Compound, Symmetry, Case, observed, Functional, Remark, Result
Zn4GaSn, No. 47, -, -, DFT (LDA), doubtful: it includes the strain energy of another functional's geometry, E_form 0.12 eV per atom
TaNb3C4, No. 221, -, -, DFT-PBEsol, -, atomic volume 11.0 Å³/atom
Cs2KMoBr3F3, No. 42, -, -, DFT-PBEsol, -, highest Γ-point phonon frequency of the simulation cell 471.1 cm^-1
MgAl2Se4, No. 166, fixed MgAl2S4 cell, -, HSE06+D3(BJ), -, calculated minimum direct band gap 2.714 eV
InAl3P3N, No. 156, -, -, MACE-MPA-0 (machine-learned potential), -, softest optical mode frequency at q = 0 (negative if unstable) 65.40 cm^-1
Rb2Li2OBr2, No. 139, -, -, vdW-DF2, -, E_form -1.80 eV per atom
LiPbSeI, No. 160, -, -, PET-MAD-S 1.6 (machine-learned potential), -, VRH shear modulus G 14.26 GPa; VRH Young's modulus 36.13 GPa; elastic stiffness coefficient c11 46.93 GPa; elastic stiffness coefficient c12 18.44 GPa; elastic stiffness coefficient c13 15.28 GPa; elastic stiffness coefficient c33 41.35 GPa
ScHf3O2S2, No. 156, -, -, SevenNet-0 (machine-learned potential), doubtful: it relaxed to a cell whose proportions differ from the given one's by over 8%, atomic volume 14.2 Å³/atom
MoIr, No. 123, -, -, RPA@r2SCAN, -, E_form -0.31 eV per atom
Y4Ag3AuTe2, No. 44, -, -, DFT-r2SCAN, -, atomic volume 26.6 Å³/atom
Hg6S3SeTe2, No. 12, -, -, PET-OMat-S (machine-learned potential), -, E_form 0.02 eV per atom
LaYV2O8, No. 119, -, -, HSE03, -, calculated bandgap energy 4.21 eV
YPdGa2Al4, No. 123, -, -, DFT-HSE06, -, calculated bandgap energy 0.00 eV
SnPtSe4, No. 10, -, -, DFT-PBEsol, -, atomic volume 23.7 Å³/atom
CsMgAgS2, No. 67, -1.5% isotropic strain within the (010) plane, -, DFT-PBEsol, -, softest optical mode frequency at q = 0 (negative if unstable) 29.35 cm^-1
K4Na2PAs, No. 187, fixed K4Na2PSb cell, -, DFT-r2SCAN, without LO-TO splitting, maximum zone-center phonon frequency (no LO-TO splitting) 159 cm^-1
RbCaSbBr6, No. 149, -, -, HISS+SOC, -, calculated minimum direct band gap 3.830 eV; VRH shear modulus G 4.36 GPa; VRH Young's modulus 11.55 GPa; elastic stiffness coefficient c11 23.00 GPa; elastic stiffness coefficient c12 13.24 GPa; elastic stiffness coefficient c13 7.58 GPa
La2MnCoSi6, Amm2, -1.5% biaxial strain in the (001) plane, -, MGGAC, -, DOS within ~0.2 eV of EF 0.412 states/eV per atom
Ga2Al2PBi3, No. 160, fixed Ga2Al2PSb3 cell, -, HSE12s, -, DOS within ~0.2 eV of EF 0.044 states/eV per atom
Pb2SbAsO4I2, No. 38, -, -, rSCAN, doubtful: the cell and its end members may not have kept one structure, formation energy referenced to the Cmcm phases of PbSbO2I and PbAsO2I 5.716 meV atom⁻¹
Ta2Zr2VN5, P-6m2, -, -, DFT-r2SCAN, -, E_form -1.33 eV per atom
In2Al3P5, I-4m2, at 1 GPa, -, DFT (LDA), -, calculated minimum direct band gap 1.290 eV
B3 MgTe, -, -1% [001] uniaxial strain, unstrained MgTe (F-43m): band gap 3.5 eV (quoted in the Experimental column of Table 1), DFT-HSE06, -, calculated minimum direct band gap 3.234 eV
Hf2TiSnSe8, C2/m, -, -, r2SCAN+D3(BJ), -, Sn–neighbour distance averaged over the 6 closest atoms 2.695 Å; Ti–neighbour distance averaged over the 6 closest atoms 2.587 Å
Ca4Cd4Si3Ge, No. 107, -, -, DFT-r2SCAN, -, atomic volume 23.3 Å³/atom
Ag3Sb, No. 59, +0.75% isotropic strain within the (010) plane, "unstrained Ag3Sb (phase not stated): band gap 0 eV (metallic, no gap)", HISS+SOC, -, calculated bandgap energy 0.00 eV
Sr2GeO4, No. 11, -, -, DFT-r2SCAN, -, a-axis length 5.731 Å; b-axis length 5.859 Å; unit-cell edge length c 6.950 Å; volumetric mass density 4.703 g/cc; average nearest-neighbor distance 1.964 Å; β angle of the conventional unit cell 109.3 °
TbRu2B2, No. 139, -1% [110] uniaxial strain, -, DFT-PBEsol, -, atomic volume 13.8 Å³/atom
Rh2CdMg3, Cmmm, -, -, DFT (LDA), -, DOS within ~0.2 eV of EF 0.433 states/eV per atom
TaZn3, No. 123, -, -, SevenNet-0 (machine-learned potential), doubtful: it relaxed to a cell whose proportions differ from the given one's by over 8%, atomic volume 15.2 Å³/atom
monoclinic Cu2SiS3, No. 9, -1.5% isotropic strain within the (001) plane, unstrained Cu2SiS3 (Cc): band gap 2.56 eV (powder), B3LYP, -, calculated bandgap energy 2.79 eV
SrCaBr2, R-3m, -, -, PET-MAD-S 1.6 (machine-learned potential), without LO-TO splitting, maximum zone-center phonon frequency (no LO-TO splitting) 143 cm^-1